| Compound | Symmetry | System | Method | Remark | Result | observed |
|---|---|---|---|---|---|---|
| copper aluminum oxide CuAlO<sub>2</sub> | R3m, No. 160 | at a pressure of 4.5 GPa | PBE | doubtful | reciprocal of the direction-averaged inverse hole effective mass 2.125 m_e | CuAlO2 (delafossite 3R, R-3m) at ambient pressure: hole mass = 0.6 m_e (single crystal, in the basal plane, 300 K, ARPES) |
| HfTiSi2 | Pmc21 | - | r²SCAN | - | electronic DOS in a window of about ±0.2 eV centered on the Fermi energy 0.242 states/eV per atom | - |
| barium titanium tin oxide Ba<sub>2</sub>TiSnO<sub>6</sub> | P4/mmm, No. 123 | ε_[110] = +3%, uniaxial | PBE | - | m<sub>e</sub>* 0.71 m_e | - |
| calcium iodide CaI<sub>2</sub> | - | 2D form | PBE+D2 | doubtful: it includes the strain energy of another functional's geometry | formation energy per atom -1.91 eV/atom | - |
| intermetallic PtPdIn<sub>2</sub> | C2/m, No. 12 | - | PBEsol | - | electronic DOS in a window of about ±0.2 eV centered on the Fermi energy 0.368 states/eV per atom; mean Fermi speed 7.971 10⁵ m/s | - |
| InGaSSe | P-6m2, No. 187 | - | r²SCAN+D3(BJ) | - | a-axis length 3.809 Å; cell parameter along the c axis 16.25 Å; ρ 4.808 g/cm3; average nearest-neighbor distance 2.479 Å | - |
| rutile TiO2 | P42/mnm | -1.6% uniaxial strain along [001] | PBE+U | - | reciprocal of the direction-averaged inverse hole effective mass 2.288 m_e; strain energy per atom 3.186 meV per atom; uniaxial tensile stress (negative in compression) -5.841 GPa | unstrained TiO2 (anatase, I41/amd): hole mass = 0.8 m_e (298 K) |
| AlGa3P4 | P-43m | +2.4% biaxial strain in the (001) plane | GFN1-xTB (tight binding) | - | volume 22.7 Å³/atom | - |